First-principles data

With DFT-HSE06, we obtain for ordered Ba$_{0.5}$Sr$_{0.5}$Te [R$\bar{3}$m] a calculated band gap of 2.37 eV.
With SevenNet-0 (machine-learned potential), we obtain for Mo$_{3}$CrV$_{4}$ [Fmmm] (remark: doubtful: it relaxed to a cell whose proportions differ from the given one's by over 8%; without LO-TO splitting) a highest phonon wavenumber at q = 0 (without LO–TO splitting) of 263 cm⁻¹.
With DFT-HSE06, we obtain for SnGa$_{2}$ZnN$_{4}$ [I$\bar{4}$2m] (at the lattice parameters of ZnGa$_{2}$GeN$_{4}$) a calculated lowest direct bandgap of 2.415 eV.
When YCuP2 (Cmme) is measured, the volume is 17.13 Å³/atom (diffraction). Calculations on YCuP2 [I-4m2] with DFT-r2SCAN yield an average volume per atom of 17.6 Å³ per atom.
With PET-OMat-S (machine-learned potential), we obtain for TiTa2Mo [Fm-3m] an arithmetic mean of the Voigt and Reuss shear moduli of 38.28 GPa, an E$_{Hill}$ of 107.1 GPa, a c$_{11}$ of 229.9 GPa, a c$_{12}$ of 148.9 GPa, a c$_{44}$ of 36.88 GPa and a Poisson's ratio (Voigt–Reuss–Hill average) of 0.399.
Calculations on GaInSc$_{2}$O$_{6}$ [P$\bar{3}$m1] with RS-DDH yield a calculated lowest direct bandgap of 4.130 eV.
Calculations on VF$_{5}$ (vanadium pentafluoride) [P4/n] (at p = 1.5 GPa) with r2SCAN+D3(BJ) yield a lowest zone-center optical phonon frequency (negative if imaginary) of 81.31 cm⁻¹.
Calculations on CdMg$_{2}$Pd$_{9}$ [P$\bar{3}$m1] with DFT-r2SCAN yield a density of electronic states g(E) within roughly 0.4 eV on either side of the Fermi level of 0.796 states/eV per atom.
Calculations on HfSr$_{6}$O$_{8}$ [Fm$\bar{3}$m] with DFT-HSE06 yield a calculated lowest direct bandgap of 5.120 eV.
Calculations on Nb$_{5}$VN$_{3}$ [Cm] with PET-OMat-S (machine-learned potential) yield an arithmetic mean of the Voigt and Reuss shear moduli of 100.7 GPa, an E$_{Hill}$ of 264.5 GPa, a Poisson's ratio (Voigt–Reuss–Hill average) of 0.314, a polycrystalline longitudinal elastic wave velocity v$_{l}$ of 6.928 km/s, a speed of sound (shear waves, polycrystal) of 3.609 km/s and a Debye temperature (elastic) of 507.3 K.
Calculations on PdRh$_{2}$Ti [P4/mmm] with DFT-HSE06 yield a density of electronic states g(E) within roughly 0.2 eV on either side of the Fermi level of 0.527 states/eV per atom, a Fermi-surface average of v$_{F}$ of 5.478 10⁵ m/s, an arithmetic mean of the Voigt and Reuss shear moduli of 130.3 GPa, an E$_{Hill}$ of 331.5 GPa, a c$_{11}$ of 371.4 GPa and a c$_{12}$ of 169.4 GPa.
Calculations on AlGaB$_{2}$P$_{4}$ [Amm2] with DFT-PBEsol yield a lowest zone-center optical phonon frequency (negative if imaginary) of 101.2 cm⁻¹.
Experiment gives ZnTe (phase not stated) a static permittivity of 10.1 (low frequency). With r2SCAN+D3(BJ)-ATM, we obtain for ZnTe (zinc telluride) [P6$_{3}$mc] a static ε$_{r}$ of 10.3.
Calculations on In2AlNAs2 [I-4m2] (+0.5% biaxial strain in the (001) plane) with PET-OMat-S (machine-learned potential) yield a strain-induced change in total energy of 0.370 meV atom⁻¹ and a mean in-plane stress σ$_{∥}$ (positive = tensile) of 0.517 GPa.
Calculations on InCu$_{3}$ [I4/mmm] (at the lattice parameters of Cu$_{3}$Al) with r2SCAN+rVV10 yield a calculated band gap of 0.00 eV.
With DFT-PBEsol, we obtain for ZnTa3B8 [P6/mmm] a ΔH$_{f}$ of -0.47 eV/atom.
Calculations on HfMoGe [Pnma] (+1% uniaxial strain along [010]) with DFT-r2SCAN yield a lattice parameter a of 6.948 angstrom, a unit-cell edge length b of 3.566 angstrom, a cell parameter along the c axis of 8.295 angstrom, a mass density of 11.22 g/cm³, an average distance from each atom to its closest neighbor of 2.629 angstrom and a min. Hf–1NN distance of 2.756 angstrom.
With PET-OMat-S (machine-learned potential), we obtain for Cd$_{2}$Mg$_{2}$S$_{3}$Te [Cmmm] (remark: without LO-TO splitting) a highest phonon wavenumber at q = 0 (without LO–TO splitting) of 249 cm⁻¹.
Calculations on Pt$_{2}$TiZrSi$_{2}$ [P$\bar{4}$m2] with DFT-r2SCAN yield an average volume per atom of 17.9 Å³ per atom.
In experiments on unstrained B (β-rhombohedral, R-3m), the static permittivity is 11.55 (DC). With DFT-r2SCAN, we obtain for alpha-B [R-3m] (-2.4% biaxial strain in the (0001) plane) a static ε$_{r}$ of 9.2.
Calculations on BiIn$_{2}$Au$_{2}$Sb [P$\bar{4}$m2] with DFT-r2SCAN yield a lattice parameter a of 4.779 angstrom, a cell parameter along the c axis of 6.766 angstrom, a mass density of 10.26 g/cm³, an average distance from each atom to its closest neighbor of 2.901 angstrom, a min. Sb–1NN distance of 3.018 angstrom and a maximum distance from Sb to its first-shell neighbors of 3.383 angstrom.
Calculations on PtMo [P$\bar{6}$m2] with DFT-PBEsol (remark: without LO-TO splitting) yield a highest phonon wavenumber at q = 0 (without LO–TO splitting) of 218 cm⁻¹.
With DFT-HSE06, we obtain for TaTe [P-6m2] a density of electronic states g(E) within roughly 0.4 eV on either side of the Fermi level of 0.551 states/eV per atom and a largest normal-mode wavenumber at the simulation cell's Brillouin-zone center of 210.6 cm⁻¹.
Calculations on MoFr$_{2}$OI$_{5}$ [I4mm] with DFT-PBEsol (remark: not the ground state) yield a ΔH$_{f}$ of -1.21 eV/atom.
With DFT-HSE06, we obtain for B19 IrMo (-3% axial strain in the [001] direction) (remark: doubtful) a strain-induced change in total energy of 23.54 meV atom⁻¹.
Calculations on B$_{2}$PAs [P$\bar{4}$m2] (at p = 16 GPa) with GFN1-xTB (tight binding) yield an average volume per atom of 11.5 Å³ per atom.
With DFT-r2SCAN, we obtain for KFrF$_{2}$ [R$\bar{3}$m] an average volume per atom of 23.8 Å³ per atom.
Calculations on AlBNP [P3m1] with M06-2X yield a calculated lowest direct bandgap of 4.565 eV.
With DFT-r2SCAN, we obtain for PtRhNb$_{6}$ [Pm$\bar{3}$] a polycrystalline longitudinal elastic wave velocity v$_{l}$ of 5.707 km/s, a speed of sound (shear waves, polycrystal) of 2.967 km/s and a Debye temperature (elastic) of 383.4 K.
With DFT-PBEsol, we obtain for B3 zinc oxide (+1.5% axial strain in the [001] direction) a strain-induced change in total energy of 0.393 meV atom⁻¹ and a uniaxial stress (tension positive) of 0.861 GPa.
With vdW-DF3-opt1, we obtain for CdI2-type hafnium diselenide (-0.8% axial strain in the [1$\bar{1}$00] direction) an average volume per atom of 24.4 Å³ per atom.
With PET-OMAD-S (machine-learned potential), we obtain for KNaS [F$\bar{4}$3m] an arithmetic mean of the Voigt and Reuss shear moduli of 8.33 GPa, an E$_{Hill}$ of 22.33 GPa, a c$_{11}$ of 42.41 GPa, a c$_{12}$ of 13.70 GPa, a c$_{44}$ of 5.70 GPa and a Poisson's ratio (Voigt–Reuss–Hill average) of 0.340.